| crystal | space group | theory | volume per atom [A^3/atom] | lab value |
|---|---|---|---|---|
| Ac₂AgPO₂ | P6₃/mmc | r2SCAN | 20.8 | - |
| ZnIn₂As₂Te | P3m1 | r2SCAN+rVV10 | 28.2 | - |
| dinickel phosphide | Fm3̄m | r2SCAN | 11.7 | Ni2P (P-62m): volume 11.17 Å³/atom (diffraction) |
| Ni₄Ir₃Al₄Si₄ | P4̄3m | r2SCAN | 12.8 | - |
| Ba₂PdSi₃ | Pmm2 | r2SCAN+rVV10 | 25.4 | - |
| Sn3O2F2 | Cmc21 | r2SCAN+rVV10 | 17.2 | - |
| La4Si4O13 | P-1 | r2SCAN | 13.9 | - |
| BeGeP2 | Pna21 | HSE06 | 17.4 | - |
| NiGa₃V₄O₁₆ | P1̄ | r2SCAN+U | 11.4 | - |
| K₂Ir₃Ge₂As | Cmcm | r2SCAN | 22.6 | - |
| La₂RuRhGe₂ | P4̄m2 | PBEsol | 21.2 | - |
| Co₁₅Ru₁₅In₂Al₂₈ | P4/mmm | r2SCAN | 12.6 | - |
| Zn₁₉Hf₁₁Zr₈TaN₄₀ | Cm | r2SCAN | 12.2 | - |
| Li3B13N14 | Pm | r2SCAN+rVV10 | 8.7 | - |
| BaBeO₂ | Cmce | r2SCAN+rVV10 | 12.8 | - |
| Sr2ScV2O9 | Pm | r2SCAN+U | 14.2 | - |